Calculated properties

We ran PBE+D3(BJ) on a two-dimensional crystal of ordered GaTe0.5Se0.5 (space group Cm) (1-layer slab) and found that its energy of cleavage is 0.31 J m⁻².
We ran PBEsol on a (11-20) slab of ordered In0.5Ga0.5P0.5Sb0.5 (space group R3m) (8.6 Å thick layer) (remark: doubtful: it includes the strain energy of another functional's geometry) and found that its surface energy is 0.37 J m⁻².
When a (100) slab of Sn2Pb2Pd (space group P2/c) (12.0 Å thick layer) is calculated with PBE, the surface energy is 0.26 J m⁻².
We ran PBEsol on MoNbSi3C5 (space group Cm) and found that its enthalpy of formation is 0.25 eV/atom.
When WZrC2 (space group P-6m2) is calculated with PET-OMAD-S (machine-learned potential), the elastic constant C44 is 89.18 GPa, the Poisson's ratio (Hill) is 0.284, the longitudinal sound velocity vl (polycrystalline) is 6.328 km/s, the polycrystalline transverse sound velocity is 3.477 km/s and the Debye temperature from elastic wave velocities is 510.1 K.
We ran r2SCAN+D3(BJ) on a (10-11) slab of ilmenite-type NbLiO3 (space group R-3) (13.0 Å thick layer) and found that its electron affinity χ is 3.56 eV. Measurements on NbLiO3 (R3c) find an electron affinity of 1.5 eV.
We ran PBE+D3 on a two-dimensional crystal of AlInS3 (space group Cm) (thickness of 3 layers) (remark: doubtful) and found that its CBM effective mass is 0.42 m0.
We ran PBEsol on a (100) slab of Ni2LaAs2 (space group P4/nmm) (8.4 Å thick layer) and found that its work function φ is 4.04 eV.
We ran LDA on GaAgO2 (space group P3m1) and found that its enthalpy of formation is -1.14 eV/atom.
When VTaTe5Se3 (space group P1) is calculated with TPSS, the magnetic moment per atom is 0.08 μ_B/atom.
When neutral nitrogen at an interstitial site (N_i) in C15b Laves phase SnCu4Mg (24 atoms/cell) is calculated with PBE+D3(BJ), the density of electronic states g(E) within roughly 0.4 eV on either side of the Fermi level is 0.240 states/eV per atom.
When SnMnCa (space group P4/nmm) is calculated with r2SCAN (remark: not the ground state), the density of electronic states g(E) within roughly 0.2 eV on either side of the Fermi level is 0.590 states/eV per atom, the spin polarisation near the Fermi level is -35.83 % and the maximum atom-resolved spin moment is 3.950 μB.
We ran LDA on a (110) slab of SC16 GaAs (4.9 Å thick layer) and found that its average nearest-neighbour interatomic distance is 2.467 Å, its z_max − z_min of the slab's atomic positions is 4.614 Å and its shortest nearest-neighbor distance is 2.416 Å.
When MgGeCSe (space group Pmm2) is calculated with PET-MAD-S 1.6 (machine-learned potential), the cell volume per atom is 18.1 A^3/atom.
When a sheet of Sn2SSe3 is calculated with r2SCAN (remark: doubtful), the electron affinity χ is 5.33 eV.
We ran LDA on ZnHg3Cd2Te6 (space group Cm) and found that its GH is 15.80 GPa, its aggregate Young's modulus Y (VRH) is 42.65 GPa, its Poisson's ratio (Hill) is 0.350, its longitudinal sound velocity vl (polycrystalline) is 3.102 km/s, its polycrystalline transverse sound velocity is 1.490 km/s and its Debye temperature from elastic wave velocities is 156.7 K.
We ran PBE+rVV10L on a neutral missing antimony atom (v_Sb) in ordered GaAs0.75Sb0.25 (space group R3m) (32 atoms/cell) (remark: doubtful) and found that its net spin magnetisation per cell is 0.476 μB and its maximum atom-resolved spin moment is 0.061 μB.
When PtTe (space group R-3m) is calculated with LDA, the density of electronic states g(E) within roughly 0.4 eV on either side of the Fermi level is 0.481 states/eV per atom.
We ran PBE on delafossite CrAgO2 (remark: not the ground state) and found that its lattice parameter a is 3.020 Å and its c is 18.70 Å. In the lab, CrAgO2 (R-3m) shows a = 2.983, c = 18.499 Å (295 K, powder XRD).
When a (100) slab of ZrHfC (space group Pmn21) (5.0 Å thick layer) is calculated with r2SCAN (remark: doubtful: it includes the strain energy of another functional's geometry), the surface energy is 2.67 J m⁻².
When Te11Se (space group C2) is calculated with LDA (remark: doubtful: it includes the strain energy of another functional's geometry), the enthalpy of formation is 0.01 eV/atom.
We ran PBEsol on AgIrSi2 (space group Pmn21) and found that its enthalpy of formation is -0.19 eV/atom.
We ran r2SCAN on a two-dimensional crystal of epsilon-InSe (1-layer slab) and found that its electron affinity χ is 4.25 eV. In the lab, InSe (layered, R3m) shows an electron affinity of 4.45 eV (few layers).
We ran r2SCAN on the (10-10) surface of Sc2InN3 (space group P-3m1) (8.4 Å film) and found that its average nearest-neighbour interatomic distance is 2.085 Å, its z_max − z_min of the slab's atomic positions is 7.251 Å and its shortest nearest-neighbor distance is 1.997 Å.
When the (100) surface of rutile GeO2 (space group P42/mnm) (11.1 Å film) is calculated with PBE+D3(BJ), the electron affinity χ is 6.21 eV.
We ran LDA on a two-dimensional crystal of ordered W0.5Mo0.5Te2 (space group Cm) (thickness of 2 layers) (remark: doubtful) and found that its electron affinity χ is 4.08 eV.
When NiRuAl2 (space group P4/mmm) is calculated with PBE, the calculated bandgap is 0.00 eV.
When a neutral single vacancy (v_C) (site 1 of 2) in C (space group R-3m) (36 atoms/cell) is calculated with rev-vdW-DF2 (remark: doubtful: the moment doesn't fit the electron count, so bands are partly filled on this k-mesh), the net spin magnetisation per cell is 1.509 μB and the maximum atom-resolved spin moment is 0.230 μB.
We ran MACE-MPA-0 (machine-learned potential) on a neutral missing ruthenium atom (v_Ru) in IrRu (space group P-6m2) (36-atom cell, Ru-rich growth conditions) and found that its energy of formation is 2.02 eV.
When Nb2Ti2CN3 (space group I4/mmm) is calculated with PBE (remark: doubtful: it includes the strain energy of another functional's geometry), the mixing energy relative to TiNbN2 and TiNbC2 in the P4/mmm structure is -14.97 meV per atom.
We ran PBE+D3(BJ) on bismuth incorporated on the tin sublattice (Bi_Sn) (site 4 of 4) in ordered SnS1.75Se0.25 (space group Pm) (1 in every 8 substituted) (remark: doubtful: the moment doesn't fit the electron count, so bands are partly filled on this k-mesh) and found that its net spin magnetisation per cell is 0.556 μB and its maximum atom-resolved spin moment is 0.063 μB.
We ran LDA on Si-I and found that its cell volume per atom is 19.6 A^3/atom. Experimentally, Si (Fd-3m) has a volume of 20.02 Å³/atom (diffraction).